DFT results

Task: estimate the PBEsol+D3(BJ) result for Cd4TeSe2S (No. 111).
Answer: electron effective mass 0.06 electron masses

Task: estimate the r2SCAN result for a neutral Al vacancy (11-fold site) in Hf2Al3 (Fdd2) (30-atom cell).
Answer: mean outward shift of the defect site's first shell of neighbours -0.036 Å and largest shift of a host atom 0.260 Å

Task: estimate the PBE+D3(BJ) result for a N_P (q = 0) center (site 2 of 3) in AlB5N3P3 (No. 8) (36-atom cell).
Answer: calculated widest gap near the Fermi level 0.924 eV and calculated gap between filled and empty levels 0.924 eV

Q: What does PBE give for the (0001) surface plane of dhcp cobalt (4.0 Å film)?
A: The work function is 5.0 eV.
Measurements on Co (hcp, P63/mmc) find a work function of 5.1 eV ((0001) face, 300 K, photoemission).

Q: What does r2SCAN give for the (100) surface plane of tetragonal hafnium dioxide (9.0 Å film)?
A: The ionization energy is 5.3 eV.

Task: estimate the PBE result for the (11-20) surface plane of GaAlNAs (No. 156) (5.4 Å film).
Answer: mean distance to the nearest neighbour 2.015 Å, distance between the film's outermost nuclei 4.573 Å and shortest distance between two atoms 1.815 Å

Q: What does LDA give for a 2D sheet of InGaSSe (No. 156) (1 layer)?
A: The electron affinity is 4.8 eV.

Q: What does HSE06@PBE give for the (11-20) surface plane of Cs2HF (No. 166) (4.3 Å film)?
A: The electron affinity is 0.6 eV.

Task: estimate the optB88-vdW result for a 2D sheet of indium gallium selenide In3GaSe4 (No. 6) (1 layer).
Answer: cleavage energy 0.3 J/m²

Q: What does r2SCAN give for a B_C center in siderite (ferrous carbonate) (No. 167) (12.5% B)?
A: The density of states within about 0.4 eV of the Fermi level is 0.313 states/eV per atom, the spin polarisation near the Fermi level is -100 %, the net spin moment of the cell is 33 μB and the largest spin moment on one atom is 3.796 μB.

Q: What does PBE give for a neutral Sn vacancy (next to 2 Ge, 1 Si and 1 Sn) in SnGeSi (Pm) (24-atom cell)?
A: The mean outward shift of the defect site's first shell of neighbours is -0.490 Å and the largest shift of a host atom is 0.683 Å.

Task: estimate the PBE+D3(BJ) result for a 2D sheet of WSSe (No. 160) (3 layers).
Answer: calculated band gap 0.5 eV
In experiments on WSSe (R3m), the optical gap is 1.77 eV (film, 1 layer, 295 K, micro-photoluminescence peak).

Task: estimate the PBEsol result for the molybdenum ruthenium silicide MoRuSi (No. 216).
Answer: density of states within about 0.2 eV of the Fermi level 0.176 states/eV per atom and mean Fermi velocity 3.645 10⁵ m/s

Task: estimate the PET-OMat-S (machine-learned potential) result for RuNiPtAl3 intermetallic (No. 12).
Answer: transverse speed of sound in a polycrystal 2.785 km/s and elastic Debye temperature 391.1 K

Task: estimate the PBE+D3(BJ) result for a 2D sheet of SnPtS2Se2 (No. 10) (2 layers) (remark: doubtful).
Answer: hole mass (harmonic mean over directions) 0.661 m_e

Q: What does LDA give for 3R-tantalum(IV) sulfide (No. 160)?
A: The volume is 18 Å³ per atom.
As measured, TaS2 (Fmm2) has a volume of 35.06 Å³/atom (diffraction).

Q: What does vdW-DF give for the (110) surface plane of WGeSi (No. 107) (11.5 Å film)?
A: The work function is 4.2 eV.

Task: estimate the PBEsol result for the (100) surface plane of ThCr2Si2-type BaPd2As2 (No. 139) (4.5 Å film).
Answer: density of states within about 0.2 eV of the Fermi level 0.520 states/eV per atom

Task: estimate the PBEsol result for a V_Ta (q = 0) center in AlTaO4 (aluminium tantalate) (No. 13) (24-atom cell).
Answer: mean outward shift of the defect site's first shell of neighbours 0.142 Å and largest shift of a host atom 0.312 Å

Q: What does SCAN give for the (100) surface of In2GaP3 (I-4m2) (10.1 Å film)?
A: The electron affinity is 4.2 eV.

Task: estimate the LDA result for chalcopyrite silver gallium diselenide (remark: doubtful: it includes the strain energy of another functional's geometry).
Answer: formation energy -0.4 eV per atom
Measurements on it find a formation enthalpy of -239.4 kJ/mol, or -0.6203 eV/atom (298 K, EMF).

Q: What does PBEsol give for a N_i (q = 0) center in 2H-aluminum nitride (36-atom cell)?
A: The net spin moment of the cell is 1 μB and the largest spin moment on one atom is 0.381 μB.

Q: What does PBEsol give for the (11-20) surface plane of CuPt-type InGaAs2 (6.2 Å film)?
A: The calculated smallest direct gap is 0.633 eV.
In the lab, bulk Ga0.5In0.5As (alloy, F-43m) shows a band gap of 0.81 eV.

Q: What does PBEsol give for a (11-20)-oriented slab of tungsten titanium carbide WTiC2 (about 8 Å thick ({110} on the underlying cubic axes), with Hf for the outermost Ti)?
A: The work function is 4.1 eV.